Simulation summary

Crystal	Space group	System	Functional	Remark	Result	measured
Sr2ScNbO6	C2/m	-	HSEsol	-	calculated largest eigenvalue gap in the neighborhood of the Fermi level 4.558 eV; calculated electronic gap between occupied and empty levels 4.558 eV	-
SrMg3SnN4 (010)	Cm, #8	d_slab = 5.2 Å	optPBE-vdW	doubtful: it includes the strain energy of another functional's geometry	γ_surf 1.6 J/m^2	-
Ga2PAs	P1, #1	neutral As on the P site (site 2 of 4), 32 atoms per supercell	r²SCAN+D4	-	calculated largest eigenvalue gap in the neighborhood of the Fermi level 1.633 eV; calculated electronic gap between occupied and empty levels 1.633 eV	undoped Ga2PAs (alloy, F-43m): band gap 2.0 eV (300 K)
NiAu5 (100)	C2/m, #12	d_slab = 4.4 Å	DFT-r2SCAN	-	calculated band-gap energy 0.0 eV	-
wolframite InTaO4	P2/c, #13	Si-for-O substitution (next to 1 In and 2 Ta), 1 out of 16	DD-RSH-CAM	-	calculated electronic gap between occupied and empty levels 2.829 eV	-
Ca5LaN4 (010)	C2/m, #12	d_slab = 7.2 Å	vdW-DF3-opt1	doubtful: it includes the strain energy of another functional's geometry	γ_surf 1.0 J/m^2	-
CaNi2O5	Cmcm, #63	Cu-for-Ni substitution, x_Cu = 25%	DFT-HSE06	not the ground state; doubtful	total spin magnetic moment of the cell 6.999 μ_B	-
Ce2Fe2O3S2 (100)	I4/mmm, #139	d_slab = 5.8 Å	DFT-PBEsol	-	magnetic moment per atom 0.5 μ_B/atom	-
Hf2S	P6_3/mmc, #194	Pd-for-Hf substitution, x_Pd = 6.25%	DFT-r2SCAN	-	electronic density of states near the Fermi level (within about 0.4 eV) 0.419 states/eV per atom	-
La2Au3ZnGa4	P-4m2, #115	-	r²SCAN+SOC	-	electronic density of states near the Fermi level (within about 0.4 eV) 0.433 states/eV per atom	-
Ag3Cu (100)	P4/nmm, #129	d_slab = 8.5 Å	DFT-r2SCAN	-	E_vac − EF 4.2 eV	-
RbKCa2Sb2	P4mm, #99	neutral Rb vacancy, 24 atoms per supercell	DFT-r2SCAN	-	mean radial displacement of the defect's first coordination shell (positive outward) 0.001 Å; maximum host-atom displacement Δr_max 0.132 Å	-
InGeTe3	P-31m	-	DFT-r2SCAN	doubtful	directional harmonic mean hole mass ⟨1/mh*⟩⁻¹ 0.295 mₑ	-
SrCaZnPAs	Cmc21	In substituting for Zn, 1 in 6	r²SCAN+rVV10	doubtful: it includes the strain energy of another functional's geometry	energy of substitution 1.3 eV	-
BaMg2AuZn	I4mm, #107	neutral Mg vacancy, 25-atom supercell, referenced to the pure elements	MACE-MPA-0 (machine-learned potential)	-	energy of formation 1.0 eV	-
TaSnS4	C2/m, #12	free-standing 2D crystal, thickness 1 layer	mBEEF	doubtful: it includes the strain energy of another functional's geometry	E_form -0.6 eV atom⁻¹	-